DFT results

In the lab, InP (F-43m) shows a volume of 25.41 Å³/atom (diffraction). SevenNet-0 (machine-learned potential) gives wurtzite indium phosphide (P63mc, no. 186) an atomic volume of 26.3 Å^3/atom. Experiment gives unstrained AlAs (zinc blende, F-43m) a highest zone-centre phonon of 363 cm⁻¹ (Raman). PBE+D3(BJ) gives B3 aluminum arsenide (+1.5% uniaxial strain along [001]) (remark: without LO-TO splitting) a maximum zone-center phonon frequency (no LO-TO splitting) of 359 cm⁻¹.